DFT results

Within DFT-r2SCAN, K<sub>5</sub>Li<sub>15</sub>Si<sub>5</sub>O<sub>19</sub>(O<sub>2</sub>) (P1, triclinic) is found to have a V/N of 10.9 Å^3/atom.

Within r2SCAN+rVV10, LaPt (P-6m2, hexagonal) is found to have a V/N of 27.2 Å^3/atom.

Experiment gives Ti2N (I41/amd) a volume of 12.58 Å³/atom (diffraction). Within DFT-r2SCAN, δ′-dititanium nitride is found to have a V/N of 12.6 Å^3/atom.

Within r2SCAN+rVV10, CsRu<sub>2</sub>P<sub>2</sub> (P4/mmm, tetragonal) is found to have a V/N of 21.8 Å^3/atom.